DFT results

Crystal	Symmetry	System	Functional	Remark	Result	lab value
PtPdNi2Ge4	Pm	+2.25% biaxial strain in the (001) plane	BLYP	-	D(E) averaged from about 0.2 eV below to about 0.2 eV above EF 0.289 states/eV per atom	-
hcp Nb	P63/mmc	-	LDA	-	D(E) averaged from about 0.2 eV below to about 0.2 eV above EF 1.323 states/eV per atom	-
SrZn2Sb2	P-3m1	+3% uniaxial strain along [11-20]	revTPSS	doubtful	D(E) averaged from about 0.2 eV below to about 0.2 eV above EF 0.049 states/eV per atom	-
InBSb2	P-4m2	-	SCAN	doubtful	D(E) averaged from about 0.2 eV below to about 0.2 eV above EF 0.096 states/eV per atom	-
TaSiC2	P-4m2, tetragonal	-	GGA-PBEsol	-	D(E) averaged from about 0.2 eV below to about 0.2 eV above EF 0.507 states/eV per atom; mean magnitude of the group velocity on the Fermi surface 4.174 10⁵ m/s	-
D022 NbAl3	I4/mmm	+0.75% shear strain between [110] and [001]	GGA-PBE	-	D(E) averaged from about 0.2 eV below to about 0.2 eV above EF 0.135 states/eV per atom; energy difference ΔE with respect to the unstrained lattice 0.288 meV per atom; shear stress τ 0.770 GPa	-
barium ruthenium phosphide (BaRu2P2)	I4/mmm, tetragonal	on the lattice of BaRu2As2	LDA	-	D(E) averaged from about 0.2 eV below to about 0.2 eV above EF 0.337 states/eV per atom	-
cubic MoC	-	at 10 GPa	GGA-PBE	-	D(E) averaged from about 0.2 eV below to about 0.2 eV above EF 0.621 states/eV per atom; mean magnitude of the group velocity on the Fermi surface 5.978 10⁵ m/s; enthalpy relative to the NiAs-type phase 131.5 meV per atom	-
titanium niobium oxide (TiNbO4)	Cmmm, orthorhombic	+2.25% shear strain between [010] and [001]	r²SCAN	-	D(E) averaged from about 0.2 eV below to about 0.2 eV above EF 0.584 states/eV per atom	-
copper oxide (CuO)	P42/mmc, tetragonal	+1.5% uniaxial strain along [001]	MS2	-	D(E) averaged from about 0.2 eV below to about 0.2 eV above EF 0.555 states/eV per atom; mean magnitude of the group velocity on the Fermi surface 2.985 10⁵ m/s	-
ordered W0.25Mo0.75N	P-6m2, hexagonal	+2% uniaxial strain along [1-100]	LDA	-	D(E) averaged from about 0.2 eV below to about 0.2 eV above EF 0.365 states/eV per atom; energy difference ΔE with respect to the unstrained lattice 6.601 meV per atom; axial stress under uniaxial loading (tensile positive) 10.92 GPa	-
ordered In0.5Al0.5Sb	Cm, monoclinic	-1% biaxial strain in the (100) plane	PBEsol+SOC	-	D(E) averaged from about 0.2 eV below to about 0.2 eV above EF 0.433 states/eV per atom	-
intermetallic TiCuAl2	P4/mmm, tetragonal	on the lattice of CoCuAl2	GGA-PBE	-	D(E) averaged from about 0.2 eV below to about 0.2 eV above EF 0.399 states/eV per atom; mean magnitude of the group velocity on the Fermi surface 5.226 10⁵ m/s	-
Pt3SSe5	P3m1, trigonal	-2% biaxial strain in the (0001) plane	optB88-vdW	-	D(E) averaged from about 0.2 eV below to about 0.2 eV above EF 0.192 states/eV per atom	-
intermetallic AgNi	P4/mmm, tetragonal	-1.2% uniaxial strain along [001]	LDA (VWN)	-	D(E) averaged from about 0.2 eV below to about 0.2 eV above EF 1.496 states/eV per atom; mean magnitude of the group velocity on the Fermi surface 2.492 10⁵ m/s; spin polarisation near the Fermi level -50.73 %; largest local spin magnetic moment μ_spin 0.266 μB	-
lithium silver oxide (LiAg2O6)	P321, trigonal	-	GGA-PBE	-	D(E) averaged from about 0.2 eV below to about 0.2 eV above EF 0.811 states/eV per atom	-
α-Cr	-	-	GGA-PBEsol	-	D(E) averaged from about 0.2 eV below to about 0.2 eV above EF 0.690 states/eV per atom; mean magnitude of the group velocity on the Fermi surface 5.445 10⁵ m/s; G_Hill 134.7 GPa; E_VRH 349.0 GPa; elastic constant C11 540.5 GPa; elastic constant C12 157.4 GPa	shear modulus = 121 GPa (isotropic-solid value), Young's modulus = 279 GPa (bcc), C11 = 350 GPa (single crystal, 300 K), C12 = 66 GPa (single crystal)
intermetallic NbCu	Pm-3m, cubic	-	GGA-PBEsol	doubtful	D(E) averaged from about 0.2 eV below to about 0.2 eV above EF 0.640 states/eV per atom	-
lanthanum oxide (LaO2)	Fm-3m, cubic	at 4 GPa	GGA-PBEsol	-	D(E) averaged from about 0.2 eV below to about 0.2 eV above EF 1.691 states/eV per atom; mean magnitude of the group velocity on the Fermi surface 1.842 10⁵ m/s	-
Zr2CS MAX phase	P63/mmc, hexagonal	-	GGA-PBEsol	-	D(E) averaged from about 0.2 eV below to about 0.2 eV above EF 0.205 states/eV per atom	-
PbSiCSn	R3m, rhombohedral	-	r²SCAN	-	D(E) averaged from about 0.2 eV below to about 0.2 eV above EF 0.340 states/eV per atom; mean magnitude of the group velocity on the Fermi surface 8.586 10⁵ m/s	-
intermetallic Y2ScNb	Pmm2, orthorhombic	-	GGA-PBE	-	D(E) averaged from about 0.2 eV below to about 0.2 eV above EF 1.232 states/eV per atom; mean magnitude of the group velocity on the Fermi surface 2.369 10⁵ m/s	-
chromium platinum sulfide (CrPtS4)	P2/m, monoclinic	-	GGA-PBE	-	D(E) averaged from about 0.2 eV below to about 0.2 eV above EF 0.427 states/eV per atom; spin polarisation near the Fermi level 31.22 %; largest local spin magnetic moment μ_spin 2.931 μB	-
chromium manganese silicide (Cr3MnSi4)	R3, rhombohedral	+1.6% biaxial strain in the (0001) plane, other dimensions held	GGA-PBE	-	D(E) averaged from about 0.2 eV below to about 0.2 eV above EF 0.827 states/eV per atom; spin polarisation near the Fermi level 8.61 %	-